Computed values

B-Ta2O5 (-1% (100) biaxial strain) was studied in HSE06, where its V/N equals 11.8 Å³ per atom. As measured, unstrained Ta2O5 (Pmmm) has a volume of 12.73 Å³/atom (diffraction).